Computed values

- hafnium oxysulfide (P2_13, #198): r²SCAN formation energy -2.81 eV/atom
- monoclinic NiP2 (C2/c): r2SCAN+rVV10 formation energy -0.42 eV/atom [lab value: formation enthalpy = -40 kcal/mol (298 K)]
- Ag4AuRu3(SO4)8 (C2/m, #12): r²SCAN formation energy -1.09 eV/atom
- V2Si2O8(OH)2·H2O (P-1, #2): r2SCAN+U+rVV10 formation energy -2.08 eV/atom
- NiAs-type PtSb (P6_3/mmc, #194): r²SCAN formation energy -0.43 eV/atom [lab value: formation enthalpy = -105 kJ/mol (298.15 K, direct synthesis calorimetry)]
- Y11PaTa3MoO28 (P2, #3): r²SCAN formation energy -3.64 eV/atom
- YbNiH3 (Pm-3m): r²SCAN formation energy -0.55 eV/atom
- CuCd2GaS4 (Cm, #8): HSE formation energy -0.69 eV/atom
- LiMg2IrAg2 (P-3m1): r²SCAN formation energy -0.20 eV/atom
- Zr2W3Re (Pmma): r²SCAN formation energy -0.23 eV/atom
- Ba3FeW2O12 (C2/c, #15): r²SCAN formation energy -2.53 eV/atom
- TlMg3Hg4Cd8S16 (P-42m, #111): HSEsol formation energy -0.73 eV/atom
- Y3Sb5O12 (I2_13, #199): r²SCAN formation energy -2.14 eV/atom
- AgNb2Se4 (Cmcm): r²SCAN formation energy -0.84 eV/atom
- Ru3IrZnGa3 (R-3m): r²SCAN formation energy -0.29 eV/atom
- NbOsSi2 (Pbam): r²SCAN formation energy -0.53 eV/atom
- GdPaO4 (I4_1/amd, #141): HSE formation energy -3.83 eV/atom
- ZnBe3O4 (I-42m, #121): r2SCAN+rVV10 formation energy -2.60 eV/atom
- Sc2TiWN4 (Pmmn, #59): r²SCAN formation energy -1.73 eV/atom
- Cu7O8 (C2/m, #12): r2SCAN+U+rVV10 formation energy -0.69 eV/atom
- MgSiAs2 (Pna21): r²SCAN formation energy -0.42 eV/atom
- Ta6Ir2Pt5Sn7 (P1, #1): r²SCAN formation energy -0.58 eV/atom
- CrPt4Ga2 (P2/m, #10): r²SCAN formation energy -0.52 eV/atom
- Sr2IrTaO6 (P21/c): r²SCAN formation energy -2.68 eV/atom